Computed values

At the GGA-PBEsol level, ordered Sc$_{0.25}$Al$_{0.75}$N (space group Pm) shows a static permittivity of 10.4. In experiments on Sc0.25Al0.75N (wurtzite, P63mc), the static permittivity is 12.5 (film, along c, impedance spectroscopy).
At the DFT-LDA level, SrH$_4$O$_2$Cl$_2$ (space group C2/m) shows a static permittivity of 5.1.
At the LDA+U level, K$_2$ZrTeO$_6$ (space group Fm-3m) shows a static permittivity of 17.4.
According to GGA-PBEsol, SnPbAuCl$_7$ (space group P1) (remark: doubtful) has a static permittivity of 19.7.
According to GGA-PBEsol, InTaF$_6$ (space group Fm-3m) has a static permittivity of 7.9.
According to r2SCAN+D3(BJ), Ba$_2$Mg$_2$O$_2$SeTe (space group P3m1) has a static permittivity of 9.4.
At the r²SCAN level, Sr$_4$HfGe$_3$O$_{12}$ (space group P-1) (keeping the Ca$_4$HfGe$_3$O$_{12}$ lattice) shows a static permittivity of 17.6.
At the PBEsol+D3(BJ) level, ordered Mg$_{0.5}$Hg$_{0.5}$O (space group R-3m) shows a static permittivity of 8.7.